Computed values

monoclinic Ni2Sn2V (P21/c) was studied in r2SCAN, where its computed VBM–CBM gap equals 0.00 eV. monoclinic C2CuF12Fe2O4Sn (C2/c) was studied in HSE06, where its computed VBM–CBM gap equals 4.54 eV. Within HSE06, trigonal Co2O6Te (P-31m) is found to have a computed VBM–CBM gap of 4.03 eV. 1T-TiS2 (P-3m1) was studied in HSE06, where its computed VBM–CBM gap equals 0.48 eV. Experimentally, TiS2 (P-3m1) has a band gap of 0.3 eV (give or take 0.1, an indirect gap, at an unstated temperature, by angle-resolved photoemission, on a nearly stoichiometric sample). hexagonal BMn3Si (P-6m2) was studied in r2SCAN, where its computed VBM–CBM gap equals 0.00 eV. monoclinic Mn5Sn3Zr2 (Cm) was studied in r2SCAN, where its computed VBM–CBM gap equals 0.00 eV. Within r2SCAN+rVV10, monoclinic BiSbSe3 (P21/m) is found to have a computed VBM–CBM gap of 1.05 eV. rhombohedral LiO3Ru (R3c) was studied in HSE06, where its computed VBM–CBM gap equals 1.50 eV. trigonal BeMgTe2 (P3m1) was studied in r2SCAN+rVV10, where its computed VBM–CBM gap equals 1.47 eV. rhombohedral B3LuO9Sr3 (R-3) was studied in HSE06, where its computed VBM–CBM gap equals 6.37 eV. monoclinic AgMg2O8P2 (P21/c) was studied in HSE06, where its computed VBM–CBM gap equals 2.15 eV. Within r2SCAN, HfFe2Pt5 (I4/mmm) is found to have a computed VBM–CBM gap of 0.00 eV. Within r2SCAN, tetragonal La2O17Sb2Sc2Sr5Ti4V2 (I4/mmm) is found to have a computed VBM–CBM gap of 0.00 eV. monoclinic Cu2Ga5NO2 (C2/m) was studied in r2SCAN, where its computed VBM–CBM gap equals 0.00 eV. Within HSE06, monoclinic BiNbO4 (C2/c) is found to have a computed VBM–CBM gap of 3.72 eV. Experiment gives BiNbO4 (phase not stated) a band gap of 3.5 eV. Within HSE06, CsHgBi (P21/m) is found to have a computed VBM–CBM gap of 0.99 eV. wurtzite-derived CdGeN2 was studied in HSE06, where its computed VBM–CBM gap equals 2.26 eV. Within r2SCAN, YZr5O9Se2F (Pmm2) is found to have a computed VBM–CBM gap of 1.03 eV. Within r2SCANh, monoclinic As2HgS4 (C2) is found to have a computed VBM–CBM gap of 2.59 eV. tetragonal GaMn2Ni was studied in r2SCAN, where its computed VBM–CBM gap equals 0.00 eV. Within HSE06, triclinic Al4In3RbSe8 (P1) is found to have a computed VBM–CBM gap of 1.91 eV. ZrTiO4 (P2/c) was studied in r2SCAN, where its computed VBM–CBM gap equals 3.49 eV. As measured, ZrTiO4 (alloy, Pbcn) has a band gap of 3.65 eV (diffuse reflectance at room temperature). cubic IrO6Rb2Sn (Fm-3m) was studied in HSE06, where its computed VBM–CBM gap equals 1.50 eV. cubic FeSc (Pm-3m) was studied in r2SCAN, where its computed VBM–CBM gap equals 0.00 eV.